GGA-PBEsol run on TiKPBr (R3m) finished: net magnetic moment μ = 0.2 Bohr magnetons per atom
GGA-PBEsol run on Re3N (P-6m2) finished: electronic DOS in a window of about ±0.2 eV centered on the Fermi energy = 0.444 states/eV per atom, mean carrier speed at the Fermi energy = 6.013 10⁵ m/s
GGA-PBEsol run on TiZrSi4 (Amm2), neutral v_Ti, 30-atom cell, from the pure elements finished: formation energy = 3.0 eV
GGA-PBEsol run on ZrTiSi2, (100) film, about 7 Å thick (on the ordered crystal's own axes), with Hf for the outermost Ti finished: mean distance to the closest neighbouring atom = 2.510 angstrom, thickness excluding van der Waals radii = 5.748 angstrom, substituent–host NN distance in the slab = 2.592 angstrom
r²SCAN run on Co2VTiSi2 (Pmn21) finished: electronic DOS in a window of about ±0.4 eV centered on the Fermi energy = 0.702 states/eV per atom
LDA run on AlGa3PAs3 (R3m), (11-20) face, 9.9 Å film finished: electron affinity χ = 4.4 eV
GGA-PBEsol run on Pb3Sn5S2Se2Te4 (P1) finished: formation energy from the elements = -0.4 eV/atom
optB86b-vdW run on AlPtMo6 (Pm-3), Si_Al, 1 in 4 finished: electronic DOS in a window of about ±0.4 eV centered on the Fermi energy = 0.666 states/eV per atom
GGA-PBE run on In2PSb (R-3m), (11-20) surface, 4.0 Å film finished: E_surf = 0.4 J/m²
GGA-PBE run on rutile WO2 (P42/mnm), (001) face, 5.3 Å film finished: WF = 3.8 eV [experimental value: WO2 (P21/c): work function = 4.95 eV]
GGA-PBE run on body-centered cubic Ta finished: electronic DOS in a window of about ±0.4 eV centered on the Fermi energy = 1.291 states/eV per atom
GGA-PBEsol run on TiHfO4 (C2/m), (100) face, 5.0 Å film finished: computed energy gap = 2.3 eV [experimental value: TiHfO4 (orthorhombic, Pbcn): optical gap = 3.42 eV (nanostructure, nanocrystalline sputtered film, allowed indirect transition, optical transmission)]
revPBE+D3(BJ) run on AlAuTe2 (R3m), (11-20) face, 6.7 Å film finished: electronic DOS in a window of about ±0.2 eV centered on the Fermi energy = 0.279 states/eV per atom
vdW-DF2 run on 2H-WTe2 (P63/mmc), sheet, 2 layers finished: E_vac − E_VBM = 5.0 eV
GGA-PBE run on alpha-SnS (Pnma), (010) surface, 8.1 Å film finished: E_surf = 0.3 J/m²
HSE06@PBE run on BiSbTe3 (R3m), two-dimensional crystal, 3 layers (remark: doubtful) finished: electron affinity χ = 4.3 eV
PET-MAD-S 1.6 (machine-learned potential) run on Sn4Pt (Ccce) finished: atomic volume = 24 Å³ per atom [experimental value: volume = 23.39 Å³/atom (diffraction)]
HSE run on tetragonal SnF2, (001) face, 6.1 Å film finished: computed energy gap = 4.0 eV
GGA-PBEsol run on β-Ag2Te (P21/c), (001) face, 3.8 Å film finished: computed energy gap = 0.0 eV [experimental value: Ag2Te (P21/c): band gap = 0.03 eV (p-type sample, from transport analysis assuming acoustic phonon scattering (r = 0))]
GGA-PBE run on galena (PbS) (Fm-3m) finished: Hill-averaged shear modulus GH = 29.57 GPa, Young's modulus E in the Hill approximation = 74.64 GPa, second-order elastic constant C11 = 122.0 GPa, second-order elastic constant C12 = 17.47 GPa, second-order elastic constant C44 = 19.81 GPa, Poisson's ratio (Voigt–Reuss–Hill average) = 0.262 [experimental value: shear modulus = 34.3 GPa (isotropic-solid value), Young's modulus = 83.3 GPa (galena), C11 = 126.1 GPa (rock salt, 300 K), C12 = 29.8 GPa (galena, single crystal, 298 K), C44 = 25 GPa (galena, single crystal, 298 K), Poisson's ratio = 0.27 (cubic, polycrystal, 293 K)]
GGA-PBE run on Pt3S3TeSe2, sheet finished: formation energy from the elements = -0.3 eV/atom
MACE-MPA-0 (machine-learned potential) run on Ag3Pt (Pm-3m) finished: formation energy from the elements = 0.0 eV/atom
GGA-PBEsol run on Sn2Ge3Si3 (P3m1) finished: lattice parameter along the a axis = 4.103 angstrom, cell length c = 13.41 angstrom
r²SCAN run on wurtzite GaP (P63mc), (10-10) surface, 6.7 Å film (remark: doubtful: it includes the strain energy of another functional's geometry) finished: E_surf = 0.8 J/m² [experimental value: GaP (zinc-blende, F-43m): surface energy = 1.9 J/m² ((110) face)]
GGA-PBE run on AlSb (P3m1), Zn_Al, 1 in 18 finished: lattice parameter along the a axis = 4.390 angstrom, cell length c = 7.225 angstrom, average bond length at the dopant site (4 nearest neighbors) = 2.660 angstrom, relative change in mean atomic volume = -0.312 %
r2SCAN+rVV10 run on 1T-TiS2, neutral N_i, under +1% of biaxial strain in the (0001) plane, 27-atom cell, Ti-rich (remark: doubtful: it includes the strain energy of another functional's geometry) finished: formation energy = 1.7 eV
r²SCAN run on Sn4GeS3Te2 (R3m), (010) surface, 8.3 Å film finished: E_vac − E_VBM = 4.7 eV
LDA run on Zn5Hg3S8 (P3m1) finished: computed largest Eg near the Fermi energy = 0.263 eV, computed HOMO-LUMO energy gap ΔEHL = 0.263 eV
PET-OMAD-S (machine-learned potential) run on Al2Mo (P4/mmm), neutral v_Al, under +0.75% of biaxial strain in the (001) plane, 48-atom cell, Mo-rich finished: formation energy = 3.6 eV
vdW-DF-cx run on rock-salt TiN (Fm-3m) finished: electronic DOS in a window of about ±0.4 eV centered on the Fermi energy = 0.415 states/eV per atom
HSE03 run on InBNP (P3m1), (11-20) surface, 6.8 Å film finished: computed energy gap = 1.0 eV
r²SCAN run on AlIn4As2Sb3 (R3m) finished: formation energy from the elements = -0.3 eV/atom